DFT results

Experiment gives AlAs (F-43m) a thermal conductivity of 0.8 W/(cm K) (300 K). zinc blende aluminium arsenide (F-43m, no. 216) (temperature: 300) was studied in Boltzmann equation in r²SCAN, where its r2SCAN direction-averaged lattice thermal conductivity κL at 300 K equals 102.1 W/m-K, its minimum over directions of the lattice thermal conductivity κl at 300 K from r2SCAN Boltzmann transport equals 102.14 W/m-K, its lattice thermal conductivity anisotropy ratio κ_max/κ_min at 300 K (BTE, r2SCAN) equals 1.00, its average phonon linewidth-to-frequency ratio at 300 K from the Boltzmann transport equation with r2SCAN equals 0.28 % and its r2SCAN BTE coherent share of κ_lat at 300 K equals 0.32 %.
Within r²SCAN, the (331) surface of Ba2HgTaO6 (Fm-3m, no. 225) is found to have a surface energy per unit area of 0.81 J/m2.
The (120) surface of selenious anhydride (Pna21, no. 33) was studied in r²SCAN+rVV10, where its surface energy per unit area equals 0.29 J/m2.
Within r²SCAN, TlAgTiTe3 (Cmcm, no. 63) is found to have a volume per atom of 28.5 Å3/atom.
Within r²SCAN, the (010) surface of potassium iron disulfide (Pbca, no. 61) (remark: may be polar) is found to have a surface energy per unit area of 0.54 J/m2.
Within r²SCAN+rVV10, MgBeSe2 (I-42d) (temperature: 300) is found to have a lattice thermal conductivity κL in the c direction at 300 K from the phonon BTE with the r2SCAN functional of 16.98 W/m-K and a relative increase in κph at T = 300 K with all elements monoisotopic (r²SCAN including dispersion forces) of 9.8 %.
Within HSE06, sodium lutetium tetrafluoride (P3, no. 143) is found to have a calculated energy band gap of 9.73 eV.
Cd2AsP (P212121, no. 19) was studied in r²SCAN, where its net magnetization equals 0.00 μB/atom.
KAuH3 (P4/mbm, no. 127) was studied in r²SCAN+rVV10, where its calculated energy band gap equals 1.11 eV.
TiAs2Se2 (R-3m, no. 166) (spin-orbit: if heavy) was studied in anisotropic Eliashberg theory in r²SCAN (remark: relaxed again to a c axis 7% longer than its try's), where its superconducting transition temperature from anisotropic Eliashberg theory in r2SCAN, including any correction for spin-orbit coupling equals 0.0 K.
Within r²SCAN, LiCuO (I4/mmm, no. 139) is found to have a net magnetization of 0.00 μB/atom.
When HfCo3 (C15, Fd-3m) is measured, the saturation moment per atom is 0.09 μB. Within r²SCAN, HfCo3 (R-3m, no. 166) is found to have a site magnetic moment (max.) of 1.62 Bohr magnetons, a volume magnetization μ0M of 0.82 T, a spin polarization ratio at the Fermi energy (absolute value) of 53 % and a magnetic energy difference ΔE = E_other − EFM (lowest-energy other order) of 31 meV per magnetic atom.
Within HSE06, on the structure from r²SCAN+U, of the electrons alone, at long wavelengths, ferric niobate (P-421m, no. 113) is found to have an index of refraction (n) of 2.391 and a birefringence of 0.107.
Experimentally, InS (Pnnm) has a volume of 23.29 Å³/atom (diffraction). Within r²SCAN+rVV10, indium(II) sulfide (I4/mmm, no. 139) is found to have a volume per atom of 22.0 Å3/atom.
Within r²SCAN, Li2MgMn3GeAs2 (Cmme, no. 67) is found to have an enthalpy of formation of -0.56 eV/atom.
CsTeO3 (I4mm, no. 107) was studied in r²SCAN, where its density ρ equals 5.44 g cm⁻³ and its cohesive energy per atom equals 3.62 eV/atom.
Within r²SCAN, AgAu3O6 (P1, no. 1) is found to have an enthalpy of formation of -0.13 eV/atom.
Within r²SCAN+rVV10, Ba6O5 (P4/mmm, no. 123) is found to have a net magnetization of 0.00 μB/atom.
KTl5O3 (P31m) was studied in r²SCAN, where its volume per atom equals 23.7 Å3/atom.
SrY3Te4 (R3m, no. 160) was studied in r²SCAN, for the best-conducting or the mean polarisation (remark: above a zero of ε1 at 2.07 eV that is too damped to count), where its energy of the lowest-lying plasmon mode for the most conducting or the mean polarization equals 15.36 eV.
Within r²SCAN, K3Sr2P (P-3m1, no. 164) is found to have a G of 4 GPa and a Young modulus of 10 GPa.
Within phonons at Γ and the response to a field (r²SCAN), HgCd2ZnSb4 (P21) (temperature: 600, bands: hse06, carriers: holes, doping: 19) is found to have a static dielectric constant εs (AMSET input) of 38.0 and an effective energy of the polar optical phonons of 8 meV.
ZrNb2SbTe6 (I4/mmm, no. 139) was studied in r²SCAN+rVV10, where its volume per atom equals 24.8 Å3/atom.
Within r²SCAN, the (31-1) surface of Ba2Sn3O8 (C2/m) is found to have a surface energy per unit area of 0.73 J/m2.
AgB3O5 (Pna21, no. 33) was studied in HSE06, where its volume per atom equals 10.6 Å3/atom.
Within r²SCAN, Cu5HgSn2Te4Se4 (P-42m, no. 111) is found to have a net magnetization of 0.00 μB/atom.
Mg4FeS5 (R-3m, no. 166) was studied in r²SCAN, where its B0 equals 82 GPa.
Within r²SCAN, Co4AlB4 (Immm, no. 71) is found to have a B0 of 251 GPa.
CaAl2C2 (P-3m1, no. 164) was studied in r²SCAN's harmonic phonons, where its band-gap ZPR (fixed lattice, r2SCAN phonons) equals -130 meV and its electron–phonon band gap shift at 300 K from r2SCAN phonons, excluding thermal expansion equals -146 meV.
The (0001) surface of Na3F2 (R-3m, no. 166) was studied in r²SCAN, where its surface energy per unit area equals 0.47 J/m2.
Within r²SCAN, Sc6S5 (C2/m) is found to have a G of 52 GPa and a Young modulus of 133 GPa.
Cr3SiB4 (Pmmm, no. 47) was studied in r²SCAN, where its density ρ equals 5.65 g cm⁻³, its energy relative to the most stable decomposition products equals 36 meV atom⁻¹, its cohesive energy per atom equals 5.30 eV/atom and its total density of states (TDOS) at EF equals 0.31 per eV per atom.